Calculated properties

Compound	Symmetry	Case	Method	Remark	Result	experiment
tetragonal SrB2C2	I4/mcm	germanium substituting for boron, 1 in 16	hybrid DFT (HSE06)	-	theoretical largest E_g near the Fermi energy 0.744 eV; theoretical gap between the highest occupied and lowest unoccupied levels 0.000 eV	-
orthorhombic In8P5As2Sb	Amm2	-	hybrid DFT (HSE06)	-	theoretical largest E_g near the Fermi energy 0.710 eV; theoretical gap between the highest occupied and lowest unoccupied levels 0.710 eV	-
orthorhombic GaAlNP	Pmn21	neutral interstitial aluminum, 32-atom cell	DFT (r2SCAN)	-	theoretical largest E_g near the Fermi energy 0.592 eV; theoretical gap between the highest occupied and lowest unoccupied levels 0.000 eV	-
monoclinic Ga2Al4As5Sb	Cm	germanium substituting for arsenic (site 2 of 5), 1 in 15	hybrid DFT (HSE06)	doubtful: the k-mesh, or the interpolation on it, may be too coarse	theoretical largest E_g near the Fermi energy 1.358 eV	-
orthorhombic PNF2	Cmc21	-	GW (G0W0@r2SCAN)	-	theoretical largest E_g near the Fermi energy 9.108 eV; theoretical gap between the highest occupied and lowest unoccupied levels 9.108 eV	-
Li2AgBiCl6	R3	-	DFT (LDA)	-	theoretical largest E_g near the Fermi energy 2.841 eV; theoretical gap between the highest occupied and lowest unoccupied levels 2.841 eV	-
tetragonal Rb2KMnF6	I4/m	-	hybrid DFT (HSE06)	doubtful	theoretical largest E_g near the Fermi energy 3.745 eV	-
chalcopyrite CuInS2	I-42d	V substituting for In, 1 in 8	DFT (r2SCAN)	-	theoretical largest E_g near the Fermi energy 0.657 eV; theoretical gap between the highest occupied and lowest unoccupied levels 0.657 eV	undoped CuInS2 (chalcopyrite, I-42d): band gap = 1.53 eV (single crystal, 300 K, spectroscopic ellipsometry)